First-principles data

| formula | space group | system | experiment | functional | remark | result |
|---|---|---|---|---|---|---|
| rocksalt potassium bromide | Fm3̄m | - | band gap 7.4 eV | LDA | - | computed direct band gap 3.969 eV |
| Ga₃P₂Sb | I4̄m2 | in the Ga₃As₂Sb lattice | - | PET-OMAD-S (machine-learned potential) | - | compression modulus 44 GPa |
| Se₈SiTi₃ | C2/m | - | - | PBE | - | density of states within about 0.4 eV of the Fermi energy 0.361 states/eV per atom |
| CoNi₃Sn₄ | R3 | - | - | LDA | - | V/N 15.2 Å3/atom |
| ordered Cd₀.₅Hg₀.₅S | P4̄m2 | - | - | PBEsol | - | lowest zone-center optical phonon frequency (negative if imaginary) 33.16 1/cm |
| Ga₂InN₃ | Imm2 | - | - | r2SCAN | - | D_calc 6.455 g/cm³; ⟨d_NN⟩ 1.980 Å; a 3.286 Å; length of lattice vector b 9.907 Å; lattice parameter c 4.683 Å; ⟨d⟩ from the N site to its 4 NNs 2.025 Å |
| Ga2InAlAs4 | P3m1 | - | - | PBEsol | - | E_form -0.28 eV per atom |
| CdH₂O₂ | - | 2D form, biaxial strain ε_∥ = +2% | - | PBEsol | without LO-TO splitting | highest phonon wavenumber at q = 0 (without LO–TO splitting) 3762 1/cm |
| AsBaNi₂P | P4mm | ferromagnetic | - | PBE | - | max. atomic spin moment m_s 0.234 μ_B |
| ordered Rb₀.₅Li₀.₅TaO₃ | Amm2 | - | - | MACE-MPA-0 (machine-learned potential) | - | V/N 13.2 Å3/atom |
| BiCaHg | F4̄3m | - | - | LDA | - | computed electronic band gap 0.00 eV |
| ordered NaCaSb₀.₅As₀.₅ | Pmm2 | - | - | MACE-MPA-0 (machine-learned potential) | doubtful: it relaxed to a cell whose proportions differ from the given one's by over 8% | V/N 27.3 Å3/atom |
| alpha-Zr | P63/mmc | at 8 GPa | - | LDA | - | density of states within about 0.2 eV of the Fermi energy 1.017 states/eV per atom; mean Fermi speed 3.864 10⁵ m/s |
| AlLa₂NiO₆ | P4/mmm | (001) biaxial strain, ε = +0.5% | - | PBEsol | - | magnetization M 0.02 μB per atom |
| ZrSe2 | P42/nmc | - | ZrSe2 (P-3m1): smallest direct gap 1.61 eV | PBE | - | computed direct band gap 0.508 eV |
| CdMoO₆Te | - | 2D form | - | r2SCAN+rVV10 | - | ionization energy 8.29 eV |
| cubic double perovskite Sr2CdWO6 | Fm-3m | - | - | r2SCAN+D3(BJ)-ATM | doubtful: it includes the strain energy of another functional's geometry | ΔE relative to I4/m 53.83 meV per atom |
| W2C | P-31m | -1.2% biaxial strain in the (10-10) plane | - | r2SCAN | - | V/N 12.4 Å3/atom |
| ScIn3N4 | P3m1 | - | - | HSE06 | - | computed electronic band gap 1.55 eV |
| GaAlPSb | Pmm2 | - | - | PET-OMAD-S (machine-learned potential) | - | V/N 24.2 Å3/atom |
| Al₂O₆SrZr | I4̄2m | - | - | mBJ | - | electron band mass 1.41 m0 |
| ordered ZnSe₀.₅Te₀.₅ | R3m | - | - | AM05 | - | V/N 26.1 Å3/atom |
| Pb₃Zn | Fm3̄m | - | - | PBE | - | density of states within about 0.2 eV of the Fermi energy 0.488 states/eV per atom; mean Fermi speed 10.06 10⁵ m/s |
| Ag₃Sn | Pm3̄m | - | - | PBEsol | without LO-TO splitting | highest phonon wavenumber at q = 0 (without LO–TO splitting) 150 1/cm |
| ordered Ta₀.₄Nb₀.₆N | C2/m | - | - | r2SCAN | - | V/N 10.8 Å3/atom |
| Sr2HfZrO6 | I4/m | - | - | r2SCAN | - | computed direct band gap 4.417 eV |
| InTe | - | sheet | - | HSE06@PBE | - | computed direct band gap 2.387 eV |
| Ba₃CoFO₄ | I4/mcm | - | - | PBE+U | - | E_form -2.78 eV per atom |
| ordered In₀.₄Ga₀.₆P | R3m | - | - | GFN1-xTB (tight binding) | - | compression modulus 71 GPa |
| ScGe2SbS5 | P3m1 | - | - | GW (G₀W₀@PBE) | - | computed electronic band gap 0.99 eV |
| SmAsO4 | I41/a | -3.6% uniaxial strain along [100] | - | HSE03 | - | max. atomic spin moment m_s 4.884 μ_B |
| NbO₆Pb₂Ti | Pmm2 | - | - | r2SCAN | - | D_calc 8.392 g/cm³; ⟨d_NN⟩ 2.098 Å; a 4.010 Å; length of lattice vector b 8.018 Å; lattice parameter c 4.007 Å; ⟨d⟩ from the Ti site to its 6 NNs 2.000 Å |